Computed values

formula, symmetry, system, functional, volume [Å³ per atom], experiment
SnGeSi, Cm, -, GGA-PBE, 26.3, -
NaCl-type erbium monoantimonide, -, -, GGA-PBE, 30.4, volume = 28.46 Å³/atom (diffraction)
PbSn4Se5, I4/mmm, -, optB86b-vdW, 27.5, -
Sc2GaN3, Immm, -, r²SCAN, 10.9, -
copper(I) chromite, C2/m, uniaxial [001] strain of +0.8%, PET-OMat-S (machine-learned potential), 11.5, unstrained CuCrO2 (R-3m): volume = 10.91 Å³/atom (diffraction)
In4LiF5, R-3m, -, WC, 15.5, -
rock-salt lanthanum monoarsenide, Fm-3m, -, PET-OMAD-S (machine-learned potential), 28.9, volume = 29.09 Å³/atom (diffraction)
Ge5HfN8, I-4, -, SevenNet-l3i5+D3(BJ) (machine-learned potential), 12.1, -
HfVO4, Cmmm, -, GGA-PBE, 11.4, -
InAlAsSb, P3m1, -, MACE-MPA-0 (machine-learned potential), 29.4, -
ordered Hf0.5Zr0.5O2, P21/m, -, DFT-LDA, 10.7, -
AlB2-type vanadium diboride, P6/mmm, -, r²SCAN, 7.8, "volume = 7.93 Å³/atom (295 K, diffraction)"